hcp aluminum (P63/mmc); GGA-PBEsol; DOS within ~0.2 eV of EF: 0.418 states/eV per atom; mean magnitude of the group velocity on the Fermi surface: 14.72 10⁵ m/s; Hill shear modulus: 24.51 GPa; polycrystalline Young's modulus (Hill): 66.74 GPa; C11: 132.3 GPa; C12: 65.40 GPa; vs experiment: Al (Fm-3m): shear modulus = 25 GPa (approximate), Young's modulus = 69 GPa (wire)
scandium tantalate (Cmc21); GGA-PBE; calculated band-gap energy: 3.44 eV
Zr2HfPb3Se9 (P3m1); r²SCAN+rVV10; calculated minimum vertical band gap: 0.620 eV
InAg4 (P-6m2); PBE+D3; DOS within ~0.2 eV of EF: 0.245 states/eV per atom
NaH2P3O9 (P-1); SevenNet-l3i5 (machine-learned potential); E_f: -1.86 eV atom⁻¹
silicon clathrate VIII; SevenNet-l3i5 (machine-learned potential); average volume per atom: 22.6 Å³ per atom; vs experiment: Si (Fd-3m): volume = 20.02 Å³/atom (diffraction)
Ti2ZrPb3O9 (P4mm); GGA-PBE; orientationally averaged effective hole mass (harmonic average): 0.625 m_0; Hill shear modulus: 31.49 GPa; polycrystalline Young's modulus (Hill): 80.14 GPa; C11: 174.3 GPa; C12: 76.69 GPa
Ga5InAsSb5 (Cm); GGA-PBE; average volume per atom: 30.0 Å³ per atom
NiVSi (P-62m), keeping the VRuSi lattice; GGA-PBE; DOS within ~0.2 eV of EF: 1.070 states/eV per atom; spin polarization near the Fermi level: 26.43 %; largest on-site spin moment: 0.720 μB
ZnCdSeTe (Pmm2); GGA-PBE; average volume per atom: 29.6 Å³ per atom
GaScYN3 (P3m1), keeping the YScInN3 lattice; PW91; electron effective mass m*: 0.42 m_0
aluminum niobate (P21/c); MACE-MPA-0 (machine-learned potential); E_f: -2.72 eV atom⁻¹
Ni3Co3FeMn (P4mm), +2% [110] uniaxial strain; GGA-PBE; DOS within ~0.2 eV of EF: 1.081 states/eV per atom; spin polarization near the Fermi level: -9.22 %; largest on-site spin moment: 2.658 μB
tetragonal TlInTe2 (I4/mcm), +1.5% shear strain between [100] and [001]; HSE06@PBE; calculated minimum vertical band gap: 1.142 eV
GaBiN2 (P4/mmm); GGA-PBEsol; average volume per atom: 13.6 Å³ per atom
NaK2Cl3 (P-3m1), ε_biax = -1.2% in the (0001) plane; r²SCAN+D3(BJ); E(ε) − E(0): 1.089 meV atom⁻¹; ⟨σ∥⟩ (tension positive): -0.399 GPa
VNbO2Se2 (Cmmm); GGA-PBE; DOS within ~0.4 eV of EF: 0.578 states/eV per atom; largest on-site spin moment: 1.377 μB
cubic Laves phase Al2Sc; PET-MAD-S 1.6 (machine-learned potential) (remark: without LO-TO splitting); highest optical phonon frequency at Γ: 466 1/cm
Rb2Na4Mn2O5 (P42/mnm); PBE+U; average volume per atom: 18.0 Å³ per atom
Ti3Sr2BaO9 (P-3m1), +2.25% biaxial strain parallel to (0001), zero out-of-plane strain; rigid-ion Morse (force field); E(ε) − E(0): 15.28 meV atom⁻¹; ⟨σ∥⟩ (tension positive): 8.361 GPa
manganese selenide (P63/mmc); revPBE (remark: not the ground state); total magnetic moment per atom: 2.34 Bohr magnetons per atom
bismuth nickelate (P4mm); GGA-PBEsol; average volume per atom: 11.2 Å³ per atom
Al3GaIn2N6 (Cm); GGA-PBEsol; lattice parameter a: 12.03 Å; unit-cell parameter b: 3.245 Å; lattice parameter c: 7.714 Å; crystallographic density Dx: 5.298 g/cm^3; mean nearest-neighbor separation: 1.944 Å; β (conventional cell): 104.8 °
Ga4InN5 (I-4); GGA-PBEsol; crystallographic density Dx: 6.367 g/cm^3; mean nearest-neighbor separation: 1.967 Å; lattice parameter a: 7.252 Å; lattice parameter c: 4.600 Å; N-site bond length averaged over the 4 nearest neighbours: 1.991 Å